Relaxed structures from a DFT study of B on O's site in La2O3 (Ia-3)

They can include metastable forms and reference structures, such as a clean host or a free molecule. Learned potentials proposed many of the starting structures, and made any amorphous part.

A periodic cell (BLa64O95, charge +5), relaxed in r2SCAN with forces of up to 0.31 eV/Å left:
160
Lattice="-11.3787 -11.3787 0 -11.3787 0 -11.3787 0 -11.3787 -11.3787" pbc="T T T"
O -13.017 -12.848 -21.56
O -15.94 -15.521 -21.3
O -18.54 -18.233 -21.178
La -14.574 -17.083 -19.914
La -13.959 -11.374 -19.943
La -17.097 -14.257 -19.59
La -11.4 -8.538 -19.569
O -15.63 -12.579 -18.651
O -18.54 -15.922 -18.646
O -18.221 -21.143 -18.531
O -15.944 -18.639 -18.523
O -12.562 -13.003 -18.445
O -9.915 -10.215 -18.433
O -21.172 -18.545 -18.225
O -15.479 -15.599 -18.217
O -12.938 -9.992 -18.186
La -19.748 -20.127 -17.21
La -11.399 -11.518 -17.243
La -14.266 -19.593 -17.054
La -19.943 -14.548 -17.064
La -14.361 -13.96 -17.124
La -17.083 -17.054 -17.045
O -15.569 -9.91 -15.951
O -15.566 -21.298 -15.889
O -18.656 -18.503 -15.914
O -12.965 -15.491 -15.884
O -9.791 -12.79 -15.871
O -12.581 -18.615 -15.611
O -18.243 -15.465 -15.593
O -15.896 -12.969 -15.61
O -12.433 -7.377 -15.621
O -15.632 -18.228 -15.45
O -9.91 -15.953 -15.502
O -21.319 -15.913 -15.492
O -7.358 -10.16 -15.498
O -12.58 -12.112 -15.041
La -11.361 -14.434 -14.599
La -17.09 -19.888 -14.525
La -13.93 -17.085 -14.201
La -19.591 -17.016 -14.217
La -8.763 -11.428 -14.189
La -3.203 -11.386 -14.219
La -14.869 -11.343 -14.236
La -13.93 -5.681 -14.234
La -11.412 -19.917 -13.904
La -5.698 -14.272 -13.91
La -17.112 -14.238 -13.857
B -12.067 -11.674 -13.831
La -11.387 -8.346 -13.797
O -11.053 -12.391 -13.21
O -12.639 -10.575 -13.21
O -12.886 -21.593 -12.953
O -9.947 -18.23 -12.953
O -9.953 -6.793 -12.959
O -15.584 -15.87 -12.944
O -7.328 -12.616 -12.94
O -18.563 -12.528 -12.947
O -12.469 -15.482 -12.845
O -21.64 -12.973 -12.821
O -15.924 -9.775 -12.843
O -4.592 -9.808 -12.833
O -6.856 -7.228 -12.844
O -12.586 -4.15 -12.826
O -9.756 -9.844 -12.731
O -12.937 -7.277 -12.56
O -13.005 -18.525 -12.54
O -18.666 -15.579 -12.524
O -7.277 -15.635 -12.518
O -4.179 -12.853 -12.542
O -15.546 -12.817 -12.516
La -8.572 -19.604 -11.378
La -17.054 -17.035 -11.363
La -14.201 -14.502 -11.384
La -19.957 -13.887 -11.375
La -5.695 -11.363 -11.366
La -0.042 -11.375 -11.379
La -2.873 -8.855 -11.381
La -8.499 -8.162 -11.381
La -17.084 -5.726 -11.395
La -14.264 -3.176 -11.374
La -11.408 -17.116 -11.349
La -17.152 -11.391 -11.335
La -14.342 -8.849 -11.313
La -11.4 -5.657 -11.323
La -8.411 -14.024 -11.233
La -11.273 -11.217 -11.066
O -9.795 -15.621 -10.217
O -12.88 -12.739 -10.221
O -18.699 -9.926 -10.177
O -7.326 -9.93 -10.245
O -15.475 -7.184 -10.234
O -4.127 -7.147 -10.21
O -9.841 -4.226 -10.206
O -10.239 -18.679 -9.89
O -15.881 -15.44 -9.928
O -6.846 -13.02 -9.921
O -18.284 -12.948 -9.892
O -9.862 -12.592 -9.875
O -1.208 -9.797 -9.884
O -12.605 -9.716 -9.936
O -10.232 -7.298 -9.928
O -12.852 -15.866 -9.796
O -15.638 -10.207 -9.797
O -4.276 -10.236 -9.795
O -7.164 -6.835 -9.8
O -12.875 -4.538 -9.785
O -9.967 -1.141 -9.735
La -17.096 -8.524 -8.863
La -5.711 -8.51 -8.86
La -11.403 -2.869 -8.871
La -11.4 -14.243 -8.847
La -8.87 -17.081 -8.533
La -19.611 -11.408 -8.527
La -13.949 -11.382 -8.488
La -8.208 -11.367 -8.514
La -8.87 -5.69 -8.532
La -3.178 -5.683 -8.54
La -11.411 -8.502 -8.176
La -5.697 -2.856 -8.214
O -15.642 -12.527 -7.25
O -9.963 -10.242 -7.336
O -1.47 -6.888 -7.284
O -12.879 -6.838 -7.262
O -7.168 -4.527 -7.275
O -10.235 -15.495 -7.161
O -12.581 -12.974 -7.161
O -6.89 -9.803 -7.169
O -4.531 -7.29 -7.156
O -10.235 -4.09 -7.144
O -7.3 -12.848 -6.875
O -13.007 -9.915 -6.853
O -9.836 -7.147 -6.852
O -4.125 -4.231 -6.86
O -7.294 -1.459 -6.846
La -11.391 -17.049 -5.707
La -14.246 -13.912 -5.679
La -11.413 -11.393 -5.682
La -5.768 -11.371 -5.733
La -8.578 -8.867 -5.693
La -2.863 -8.224 -5.703
La -11.402 -5.717 -5.728
La -5.692 -5.695 -5.708
La -8.513 -3.191 -5.706
La -5.7 -0.038 -5.683
O -9.835 -12.851 -4.525
O -7.295 -7.167 -4.544
O -1.624 -4.27 -4.519
O -10.255 -9.792 -4.245
O -6.864 -4.126 -4.223
O -4.585 -1.589 -4.22
O -12.881 -12.559 -4.102
O -7.185 -10.229 -4.123
O -4.21 -6.864 -4.125
La -11.407 -14.231 -3.16
La -5.753 -8.503 -3.213
La -8.902 -11.382 -2.845
La -8.217 -5.733 -2.846
O -4.241 -4.555 -1.612
O -6.877 -7.295 -1.472
O -9.841 -9.92 -1.161

A periodic cell (BLa32O47, charge +5), relaxed in r2SCAN with forces of up to 0.40 eV/Å left:
80
Lattice="0 0 -11.3787 0 11.3787 0 11.3787 0 0" pbc="T T T"
La 5.678 0.001 -11.361
La 8.517 2.512 -11.337
La 5.714 5.767 -11.31
La 11.271 5.801 -11.253
La 2.848 8.811 -11.313
La 11.307 11.328 -11.343
La 2.748 2.951 -11.158
O 7.265 4.247 -10.267
O 1.543 7.154 -10.214
O 9.747 9.905 -10.189
O 4.057 1.419 -10.143
O 1.104 4.11 -9.991
O 6.79 7.259 -9.969
O 10.208 1.569 -9.904
O 4.193 4.45 -9.917
O 4.507 9.811 -9.91
O 7.136 1.183 -9.81
O 9.903 6.853 -9.821
O 1.436 10.225 -9.743
La 5.709 2.862 -8.858
La 11.363 8.545 -8.838
La 8.822 0.019 -8.554
La 2.537 5.74 -8.566
La 8.218 5.684 -8.542
La 3.132 11.352 -8.471
La 11.348 2.848 -8.196
La 5.687 8.553 -8.242
O 9.919 4.519 -7.277
O 4.233 6.895 -7.325
O 6.855 4.152 -7.192
O 7.126 10.266 -7.243
O 1.473 1.25 -7.088
O 4.56 1.609 -7.094
O 1.15 7.278 -7.149
O 10.219 9.811 -7.134
O 1.604 4.283 -6.932
O 7.337 7.211 -6.941
O 9.784 1.446 -6.842
O 4.111 9.937 -6.84
La 2.946 2.768 -5.858
La 8.515 3.177 -5.757
La 2.812 8.264 -5.754
La 5.745 11.309 -5.779
La 11.287 11.277 -5.799
La 0.007 5.669 -5.68
La 5.78 5.793 -5.742
La 8.522 8.839 -5.677
O 4.313 4.344 -4.647
O 7.112 1.492 -4.506
O 9.8 7.152 -4.516
O 1.572 10.038 -4.503
O 10.188 4.008 -4.257
O 4.478 7.328 -4.268
O 6.813 9.779 -4.241
O 7.232 4.589 -4.12
O 1.43 6.901 -4.086
O 9.897 10.269 -4.117
O 3.625 1.799 -3.57
O 1.887 3.477 -3.486
La 5.892 2.959 -3.195
La 11.329 8.561 -3.164
La 3.183 5.826 -3.08
B 3.033 2.926 -2.956
La 8.901 5.714 -2.851
La 8.135 11.354 -2.847
La 2.512 11.187 -2.67
La 11.125 2.744 -2.536
La 5.695 8.498 -2.52
O 3.721 3.576 -1.917
O 9.825 1.092 -1.582
O 7.135 6.802 -1.586
O 4.219 10.176 -1.585
O 6.809 1.672 -1.449
O 10.207 7.289 -1.442
O 1.169 9.752 -1.406
O 1.46 1.469 -1.241
O 9.993 4.189 -1.2
O 4.058 7.038 -1.205
O 7.223 9.92 -1.172
La 8.499 8.246 -0.02

A periodic cell (BLa32O47, charge +5), relaxed in r2SCAN with forces of up to 0.22 eV/Å left:
80
Lattice="0 0 -11.3787 0 11.3787 0 11.3787 0 0" pbc="T T T"
La 11.303 0.018 -11.353
La 8.515 2.549 -11.374
La 2.833 3.226 -11.361
La 5.676 5.746 -11.367
La 8.509 8.237 -11.365
La 5.74 0.005 -11.323
La 11.363 5.75 -11.34
La 2.851 8.815 -11.299
O 4.081 1.466 -10.265
O 7.291 4.279 -10.245
O 1.56 7.195 -10.18
O 9.781 9.948 -10.205
O 10.209 1.604 -9.911
O 1.105 4.138 -9.898
O 6.83 7.319 -9.907
O 4.493 9.821 -9.865
O 7.167 1.199 -9.807
O 4.188 4.563 -9.791
O 9.914 6.904 -9.774
O 1.432 10.304 -9.757
La 5.725 2.914 -8.938
La 11.365 8.556 -8.831
La 8.796 0.007 -8.599
La 2.49 5.732 -8.557
La 8.189 5.732 -8.556
La 3.219 11.348 -8.602
La 11.237 2.984 -8.263
La 5.667 8.512 -8.21
O 4.611 1.638 -7.252
O 9.888 4.544 -7.29
O 7.133 10.201 -7.283
O 4.196 6.834 -7.223
O 6.808 4.14 -7.128
O 1.145 7.262 -7.131
O 10.159 9.818 -7.092
O 9.776 1.488 -6.88
O 1.537 4.135 -6.898
O 7.247 7.159 -6.842
O 4.07 9.947 -6.836
O 1.858 0.685 -6.442
La 3.168 2.827 -5.981
La 5.754 11.338 -5.787
La 8.466 3.195 -5.691
La 11.36 5.712 -5.669
La 5.727 5.757 -5.662
La 2.875 8.159 -5.726
La 8.449 8.786 -5.656
La 10.978 11.322 -5.697
B 2.463 0.046 -5.359
O 3.485 0.716 -4.661
O 1.815 10.357 -4.739
O 7.111 1.51 -4.501
O 4.152 4.176 -4.46
O 9.784 7.132 -4.5
O 10.268 4.017 -4.254
O 4.51 7.277 -4.219
O 6.824 9.82 -4.248
O 7.171 4.547 -4.053
O 1.443 6.956 -4.106
O 9.9 10.197 -4.045
La 5.787 3.002 -3.06
La 11.313 8.483 -3.099
La 8.14 0.025 -2.81
La 3.149 5.744 -2.809
La 8.845 5.723 -2.809
La 5.703 8.527 -2.513
La 2.604 11.318 -2.478
La 11.284 2.984 -2.391
O 9.899 1.208 -1.603
O 1.43 4.59 -1.565
O 7.149 6.867 -1.593
O 10.211 7.314 -1.466
O 1.21 9.798 -1.478
O 4.269 10.239 -1.516
O 6.816 1.61 -1.448
O 4.509 4.158 -1.446
O 1.549 1.524 -1.243
O 9.823 4.239 -1.163
O 4.079 7.191 -1.156
O 7.274 9.94 -1.167

A periodic cell (BLa32O47, charge +4, atomic moments summing to 0.3 μB), relaxed in r2SCAN with forces of up to 0.70 eV/Å left:
80
Lattice="0 0 -11.3787 0 11.3787 0 11.3787 0 0" pbc="T T T"
La 5.666 0.041 -11.356
La 8.467 2.574 -11.346
La 0.013 5.684 -11.333
La 2.98 8.788 -11.272
La 0.135 0.188 -11.124
O 4.098 1.474 -10.211
O 7.338 4.226 -10.238
O 1.6 7.166 -10.237
O 9.888 10.02 -10.209
O 10.181 1.679 -9.949
O 1.199 4.099 -9.923
O 6.926 7.311 -9.95
O 4.551 9.773 -9.935
O 1.534 10.21 -9.863
O 7.14 1.185 -9.817
O 4.285 4.566 -9.814
O 9.946 6.906 -9.807
La 5.706 2.898 -8.858
La 0.028 8.528 -8.873
La 2.57 5.706 -8.551
La 8.249 5.712 -8.554
La 3.209 0.016 -8.533
La 8.831 0.028 -8.54
La 0.015 2.896 -8.2
La 5.726 8.521 -8.24
O 9.942 4.536 -7.288
O 4.277 6.867 -7.295
O 7.165 10.22 -7.281
O 1.485 1.167 -7.24
O 4.547 1.614 -7.179
O 6.897 4.128 -7.163
O 1.196 7.3 -7.175
O 10.228 9.79 -7.092
O 9.843 1.432 -6.855
O 1.613 4.245 -6.876
O 7.339 7.191 -6.86
O 4.13 9.935 -6.897
La 0.056 11.314 -5.862
La 2.969 2.626 -5.809
La 0.032 5.701 -5.76
La 5.667 0.007 -5.746
La 8.558 3.178 -5.702
La 5.733 5.713 -5.713
La 2.902 8.217 -5.725
La 8.472 8.834 -5.747
O 7.196 1.495 -4.575
O 4.143 4.256 -4.572
O 9.836 7.258 -4.518
O 1.635 9.955 -4.533
O 10.289 4.138 -4.237
O 1.525 6.808 -4.154
O 4.572 7.289 -4.231
O 6.874 9.812 -4.246
O 4.146 1.209 -4.144
O 7.199 4.55 -4.116
O 10.174 10.588 -3.697
La 5.678 2.921 -3.21
La 0.071 8.341 -3.238
La 2.615 0.023 -2.86
La 7.926 0.051 -2.88
La 3.233 5.709 -2.861
La 8.876 5.703 -2.862
La 0.058 3.03 -2.498
La 5.698 8.506 -2.513
B 10.727 11.102 -2.535
O 10.163 0.823 -1.924
O 0.366 10.386 -1.881
O 1.477 4.602 -1.598
O 7.222 6.894 -1.603
O 4.083 10.182 -1.567
O 6.853 1.617 -1.476
O 4.576 4.154 -1.488
O 10.319 7.267 -1.477
O 1.645 1.549 -1.256
O 9.837 4.136 -1.213
O 7.2 9.956 -1.167
O 4.154 7.169 -1.14
La 2.908 3.223 -0.014
La 5.757 5.717 -0.01
La 8.591 8.277 -0.028

A periodic cell (BLa64O95, charge +4, atomic moments summing to 0.3 μB), relaxed in r2SCAN with forces of up to 0.37 eV/Å left:
160
Lattice="-11.3787 -11.3787 0 -11.3787 0 -11.3787 0 -11.3787 -11.3787" pbc="T T T"
O -13.014 -12.846 -21.563
O -15.943 -15.513 -21.297
O -18.547 -18.229 -21.18
La -14.578 -17.076 -19.914
La -13.945 -11.371 -19.929
La -17.093 -14.251 -19.586
La -11.402 -8.534 -19.578
O -18.541 -15.915 -18.651
O -15.63 -12.572 -18.647
O -18.243 -21.157 -18.527
O -15.938 -18.639 -18.526
O -9.924 -10.224 -18.542
O -12.566 -12.988 -18.437
O -21.174 -18.539 -18.231
O -15.475 -15.589 -18.212
O -12.944 -9.971 -18.196
La -11.359 -11.457 -17.217
La -8.436 -8.771 -17.162
La -14.259 -19.592 -17.06
La -17.09 -17.062 -17.054
La -19.946 -14.547 -17.066
La -14.335 -13.942 -17.119
O -15.573 -9.906 -15.951
O -15.54 -21.294 -15.898
O -18.66 -18.513 -15.918
O -12.962 -15.506 -15.892
O -9.78 -12.823 -15.879
O -12.575 -18.618 -15.616
O -18.244 -15.47 -15.602
O -15.906 -12.968 -15.614
O -12.506 -7.294 -15.591
O -15.625 -18.219 -15.464
O -9.905 -15.97 -15.516
O -21.318 -15.908 -15.493
O -7.27 -10.187 -15.485
O -12.627 -12.196 -15.053
La -11.352 -14.435 -14.613
La -17.084 -19.891 -14.537
La -13.924 -17.085 -14.205
La -19.594 -17.029 -14.226
La -8.799 -11.37 -14.22
La -3.2 -11.382 -14.226
La -14.871 -11.347 -14.239
La -13.929 -5.683 -14.239
La -11.409 -19.916 -13.906
La -5.713 -14.251 -13.909
La -17.12 -14.243 -13.863
B -12.071 -11.684 -13.888
La -11.371 -8.373 -13.852
O -12.639 -10.576 -13.278
O -11.05 -12.385 -13.248
O -12.882 -21.592 -12.957
O -9.946 -18.227 -12.958
O -15.585 -15.872 -12.953
O -18.563 -12.528 -12.954
O -9.947 -6.804 -12.966
O -12.468 -15.48 -12.851
O -7.34 -12.595 -12.942
O -21.641 -12.967 -12.83
O -15.927 -9.772 -12.844
O -4.584 -9.806 -12.838
O -6.854 -7.234 -12.849
O -12.587 -4.142 -12.829
O -9.768 -9.855 -12.623
O -12.959 -7.271 -12.565
O -13.003 -18.526 -12.542
O -18.667 -15.587 -12.529
O -7.287 -15.625 -12.518
O -15.551 -12.822 -12.518
O -4.181 -12.846 -12.545
La -8.573 -19.598 -11.381
La -11.405 -17.106 -11.358
La -17.055 -17.041 -11.369
La -14.2 -14.505 -11.391
La -19.963 -13.891 -11.38
La -5.702 -11.357 -11.377
La -0.041 -11.374 -11.379
La -2.875 -8.86 -11.383
La -8.508 -8.165 -11.38
La -14.267 -3.171 -11.378
La -8.418 -13.996 -11.253
La -17.15 -11.39 -11.335
La -14.344 -8.827 -11.322
La -11.411 -5.674 -11.338
La -11.278 -11.211 -11.108
O -9.795 -15.608 -10.223
O -12.897 -12.75 -10.231
O -18.698 -9.92 -10.187
O -7.308 -9.921 -10.234
O -15.487 -7.177 -10.233
O -4.121 -7.145 -10.211
O -9.847 -4.229 -10.215
O -12.609 -9.714 -9.954
O -10.242 -18.667 -9.901
O -15.88 -15.443 -9.934
O -18.278 -12.958 -9.906
O -6.85 -13.014 -9.923
O -9.87 -12.575 -9.884
O -1.206 -9.793 -9.894
O -10.233 -7.29 -9.926
O -12.85 -15.867 -9.8
O -15.647 -10.197 -9.794
O -4.27 -10.239 -9.797
O -7.156 -6.83 -9.797
O -12.881 -4.538 -9.791
O -9.965 -1.158 -9.757
La -11.401 -14.233 -8.857
La -5.703 -8.513 -8.864
La -11.41 -2.865 -8.867
La -17.113 -8.522 -8.847
La -8.873 -17.078 -8.531
La -19.613 -11.404 -8.531
La -13.947 -11.38 -8.508
La -8.208 -11.356 -8.525
La -8.874 -5.687 -8.54
La -3.177 -5.679 -8.539
La -11.412 -8.503 -8.19
La -5.695 -2.851 -8.218
O -15.635 -12.525 -7.266
O -9.96 -10.236 -7.339
O -1.474 -6.875 -7.277
O -12.876 -6.839 -7.274
O -7.164 -4.528 -7.284
O -10.239 -15.487 -7.165
O -12.576 -12.967 -7.17
O -6.888 -9.8 -7.17
O -4.528 -7.286 -7.155
O -10.234 -4.096 -7.154
O -7.304 -12.842 -6.88
O -13.003 -9.913 -6.869
O -9.836 -7.152 -6.859
O -4.123 -4.229 -6.862
O -7.289 -1.462 -6.852
La -11.399 -17.052 -5.698
La -14.248 -13.903 -5.686
La -11.413 -11.388 -5.692
La -5.768 -11.37 -5.733
La -8.578 -8.867 -5.698
La -2.856 -8.214 -5.692
La -11.399 -5.716 -5.738
La -5.693 -5.691 -5.709
La -8.514 -3.186 -5.713
La -5.707 -0.021 -5.688
O -9.834 -12.846 -4.532
O -7.3 -7.164 -4.547
O -1.62 -4.245 -4.525
O -10.255 -9.789 -4.249
O -6.865 -4.124 -4.223
O -4.579 -1.587 -4.223
O -12.876 -12.549 -4.11
O -7.187 -10.228 -4.125
O -4.232 -6.859 -4.122
La -11.409 -14.229 -3.165
La -5.757 -8.5 -3.214
La -8.903 -11.382 -2.847
La -8.215 -5.729 -2.847
O -4.257 -4.539 -1.604
O -6.876 -7.288 -1.471
O -9.838 -9.917 -1.164
La -5.712 -5.715 -0.014

A periodic cell (BLa32O47, charge +5), relaxed in HSE06 with forces of up to 0.15 eV/Å left:
80
Lattice="0 0 -11.3787 0 11.3787 0 11.3787 0 0" pbc="T T T"
La 2.83 3.243 -11.354
La 5.681 5.736 -11.366
La 8.518 8.238 -11.371
La 5.732 0.005 -11.299
La 11.289 0.021 -11.343
La 8.501 2.541 -11.34
La 11.366 5.742 -11.325
La 2.851 8.829 -11.278
O 4.053 1.474 -10.258
O 7.281 4.28 -10.222
O 1.552 7.194 -10.187
O 9.77 9.949 -10.216
O 10.198 1.583 -9.893
O 1.136 4.132 -9.889
O 6.837 7.32 -9.89
O 7.145 1.204 -9.783
O 4.202 4.575 -9.797
O 9.903 6.894 -9.785
O 1.423 10.285 -9.787
O 4.452 9.834 -9.741
La 5.707 2.927 -8.911
La 11.349 8.543 -8.86
La 8.804 0.013 -8.589
La 3.095 0.102 -8.628
La 2.486 5.717 -8.564
La 8.229 5.693 -8.532
La 5.744 8.454 -8.257
La 11.344 2.881 -8.202
O 7.075 10.2 -7.292
O 4.562 1.666 -7.226
O 9.904 4.513 -7.249
O 4.215 6.903 -7.243
O 1.439 1.226 -7.087
O 6.848 4.124 -7.135
O 1.123 7.265 -7.137
O 10.162 9.812 -7.134
O 1.589 4.263 -6.857
O 9.721 1.434 -6.834
O 7.266 7.149 -6.838
O 3.649 10.274 -6.364
La 2.999 2.695 -5.949
La 5.88 0.09 -5.783
La 11.164 11.321 -5.837
La 8.522 3.203 -5.689
La 5.728 5.698 -5.681
La 11.33 5.695 -5.687
La 2.819 7.992 -5.68
La 8.484 8.825 -5.655
B 3.003 10.872 -5.3
O 3.563 0.588 -4.652
O 1.891 10.271 -4.73
O 7.138 1.523 -4.48
O 4.144 4.108 -4.461
O 9.771 7.162 -4.486
O 6.832 9.867 -4.264
O 10.28 4.029 -4.232
O 4.519 7.215 -4.21
O 7.177 4.563 -4.056
O 1.439 6.928 -4.094
O 9.971 10.241 -4.101
La 5.804 3.024 -3.06
La 11.302 8.493 -3.104
La 8.174 0.026 -2.802
La 3.17 5.709 -2.788
La 8.843 5.747 -2.81
La 5.691 8.538 -2.514
La 2.572 11.317 -2.463
La 11.254 2.994 -2.356
O 9.88 1.216 -1.565
O 7.146 6.889 -1.589
O 1.431 4.584 -1.546
O 10.208 7.323 -1.465
O 1.204 9.798 -1.477
O 4.247 10.248 -1.48
O 6.813 1.592 -1.432
O 4.525 4.166 -1.44
O 1.54 1.533 -1.245
O 7.259 9.939 -1.169
O 9.799 4.254 -1.145
O 4.1 7.199 -1.145

A periodic cell (BLa32O47, charge +4, net moment 1 μB), relaxed in HSE06 with forces of up to 0.18 eV/Å left:
80
Lattice="0 0 -11.3787 0 11.3787 0 11.3787 0 0" pbc="T T T"
La 5.673 5.745 -11.363
La 8.508 8.244 -11.37
La 5.718 0.018 -11.311
La 11.289 0.03 -11.341
La 8.5 2.554 -11.343
La 2.823 3.243 -11.349
La 11.356 5.739 -11.333
La 2.84 8.855 -11.303
O 4.064 1.489 -10.241
O 7.264 4.284 -10.213
O 1.553 7.201 -10.196
O 9.76 9.945 -10.205
O 10.186 1.594 -9.89
O 1.129 4.141 -9.888
O 6.833 7.322 -9.884
O 7.136 1.206 -9.775
O 4.199 4.58 -9.795
O 9.896 6.896 -9.783
O 4.463 9.829 -9.769
O 1.425 10.273 -9.797
La 5.69 2.92 -8.887
La 11.351 8.549 -8.854
La 8.816 0.018 -8.578
La 3.102 0.105 -8.62
La 2.477 5.712 -8.567
La 8.223 5.693 -8.529
La 5.734 8.46 -8.251
La 11.341 2.881 -8.206
O 4.214 6.893 -7.253
O 7.088 10.191 -7.311
O 1.435 1.208 -7.186
O 4.543 1.647 -7.202
O 9.905 4.52 -7.237
O 6.86 4.119 -7.127
O 1.113 7.249 -7.136
O 10.178 9.828 -7.129
O 1.59 4.253 -6.856
O 9.728 1.445 -6.827
O 7.264 7.148 -6.841
O 3.701 10.213 -6.406
La 2.911 2.654 -5.866
La 5.904 0.107 -5.801
La 11.212 11.373 -5.806
La 8.534 3.21 -5.672
La 5.72 5.685 -5.683
La 11.33 5.674 -5.665
La 2.814 7.965 -5.685
La 8.508 8.835 -5.665
B 3.087 10.798 -5.313
O 1.95 10.224 -4.765
O 3.693 0.475 -4.651
O 7.164 1.527 -4.473
O 4.155 4.107 -4.48
O 9.779 7.172 -4.489
O 6.852 9.867 -4.268
O 10.193 4.115 -4.184
O 4.519 7.207 -4.211
O 1.439 6.912 -4.083
O 9.977 10.231 -4.104
O 7.152 4.565 -4.046
La 5.795 3.012 -3.068
La 11.3 8.497 -3.107
La 8.188 0.027 -2.805
La 3.169 5.69 -2.792
La 8.838 5.744 -2.806
La 2.514 0.006 -2.512
La 5.675 8.561 -2.522
La 11.283 2.97 -2.394
O 9.877 1.221 -1.558
O 7.125 6.911 -1.579
O 1.432 4.584 -1.537
O 10.204 7.338 -1.462
O 1.187 9.825 -1.5
O 4.217 10.291 -1.508
O 6.817 1.6 -1.436
O 4.531 4.165 -1.441
O 4.088 7.206 -1.156
O 7.25 9.948 -1.169
O 1.52 1.528 -1.132
O 9.78 4.272 -1.135

A periodic cell (BLa32O47, charge +3), relaxed in HSE06 with forces of up to 0.17 eV/Å left:
80
Lattice="0 0 -11.3787 0 11.3787 0 11.3787 0 0" pbc="T T T"
La 2.875 8.848 -11.359
La 5.664 0.011 -11.335
La 8.486 2.575 -11.325
La 0.029 5.713 -11.338
La 0.092 11.364 -11.326
O 4.112 1.481 -10.206
O 7.328 4.225 -10.237
O 1.586 7.176 -10.211
O 9.838 9.946 -10.228
O 10.226 1.607 -10.018
O 1.194 4.124 -9.913
O 6.879 7.279 -9.92
O 4.518 9.821 -9.911
O 7.166 1.202 -9.807
O 4.264 4.551 -9.803
O 9.933 6.866 -9.793
O 1.458 10.264 -9.773
La 5.718 2.893 -8.871
La 0.008 8.519 -8.871
La 3.194 0.015 -8.557
La 8.854 0.019 -8.571
La 2.549 5.72 -8.544
La 8.232 5.701 -8.533
La 0.014 2.889 -8.213
La 5.691 8.541 -8.239
O 9.938 4.526 -7.276
O 4.269 6.869 -7.277
O 7.14 10.237 -7.283
O 1.518 1.231 -7.165
O 4.565 1.636 -7.177
O 1.193 7.309 -7.159
O 6.895 4.122 -7.149
O 10.19 9.772 -7.113
O 9.849 1.436 -6.91
O 1.6 4.264 -6.858
O 7.324 7.198 -6.856
O 4.108 9.95 -6.882
La 0.075 11.29 -5.892
La 3.024 2.641 -5.841
La 8.465 8.839 -5.75
La 5.661 0.003 -5.727
La 8.576 3.163 -5.686
La 0.012 5.744 -5.728
La 5.744 5.723 -5.695
La 2.888 8.216 -5.702
O 4.157 4.273 -4.564
O 7.174 1.477 -4.55
O 9.818 7.283 -4.5
O 1.606 9.945 -4.54
O 4.047 1.246 -4.165
O 10.313 4.151 -4.239
O 4.562 7.289 -4.225
O 6.86 9.802 -4.242
O 7.203 4.528 -4.111
O 1.485 6.869 -4.104
O 10.126 10.62 -3.784
B 10.7 0.385 -3.234
La 5.668 2.898 -3.205
La 0.091 8.475 -3.129
La 8.886 5.73 -2.865
La 7.913 0.001 -2.837
La 3.217 5.73 -2.849
La 2.56 11.31 -2.783
La 0.039 3.037 -2.478
La 5.689 8.497 -2.49
O 10.142 0.871 -2.063
O 1.502 4.6 -1.575
O 7.192 6.852 -1.591
O 4.231 10.232 -1.591
O 6.876 1.611 -1.458
O 4.553 4.138 -1.482
O 10.253 7.255 -1.46
O 1.205 9.777 -1.43
O 1.609 1.511 -1.24
O 9.841 4.144 -1.205
O 4.133 7.173 -1.153
O 7.22 9.919 -1.134
La 2.881 3.204 -0.004
La 5.712 5.715 -0.006
La 8.549 8.219 -0.003

A periodic cell (BLa32O47, charge +2, net moment 1 μB), relaxed in HSE06 with forces of up to 0.16 eV/Å left:
80
Lattice="0 0 -11.3787 0 11.3787 0 11.3787 0 0" pbc="T T T"
La 0.017 5.705 -11.353
La 2.865 8.856 -11.373
La 5.653 0.018 -11.334
La 8.494 2.577 -11.343
La 0.09 11.362 -11.324
O 4.105 1.484 -10.209
O 7.333 4.224 -10.24
O 1.576 7.185 -10.214
O 9.828 9.944 -10.214
O 10.224 1.612 -10.013
O 1.189 4.134 -9.918
O 6.876 7.273 -9.923
O 4.523 9.816 -9.919
O 7.169 1.2 -9.806
O 4.263 4.551 -9.807
O 9.928 6.874 -9.789
O 1.461 10.25 -9.782
La 5.714 2.882 -8.869
La 0.007 8.527 -8.859
La 8.867 0.024 -8.558
La 2.551 5.732 -8.555
La 3.196 0.02 -8.542
La 8.237 5.703 -8.535
La 0.024 2.892 -8.221
La 5.701 8.547 -8.237
O 9.948 4.537 -7.272
O 4.273 6.876 -7.28
O 7.168 10.223 -7.294
O 1.516 1.234 -7.227
O 4.587 1.585 -7.197
O 6.894 4.129 -7.157
O 1.192 7.303 -7.156
O 10.226 9.814 -7.086
O 9.849 1.46 -6.901
O 1.62 4.273 -6.895
O 7.34 7.201 -6.859
O 4.11 9.931 -6.885
La 3.008 2.675 -5.823
La 0.091 11.376 -5.833
La 5.656 0.01 -5.736
La 8.571 3.17 -5.683
La 0.038 5.707 -5.703
La 5.749 5.733 -5.694
La 2.882 8.217 -5.703
La 8.497 8.845 -5.746
O 7.205 1.475 -4.553
O 4.19 4.273 -4.579
O 9.835 7.274 -4.503
O 1.609 9.96 -4.549
O 4.176 1.206 -4.164
O 10.241 4.165 -4.231
O 4.549 7.284 -4.229
O 6.866 9.776 -4.244
O 7.196 4.544 -4.116
O 1.491 6.872 -4.1
O 10.082 10.571 -3.74
B 10.669 0.335 -3.181
La 5.68 2.898 -3.21
La 0.095 8.484 -3.129
La 3.197 5.688 -2.864
La 8.888 5.721 -2.859
La 2.543 0.003 -2.828
La 7.89 11.364 -2.831
La 0.074 2.987 -2.542
La 5.663 8.496 -2.495
O 10.094 0.835 -2.021
O 1.49 4.601 -1.553
O 7.176 6.86 -1.587
O 4.214 10.253 -1.603
O 6.869 1.611 -1.455
O 4.549 4.129 -1.483
O 10.25 7.27 -1.461
O 1.205 9.793 -1.441
O 1.586 1.508 -1.196
O 9.839 4.157 -1.208
O 4.12 7.162 -1.16
O 7.197 9.909 -1.12
La 2.868 3.208 -0.005
La 5.708 5.705 -0.012
La 8.547 8.219 0
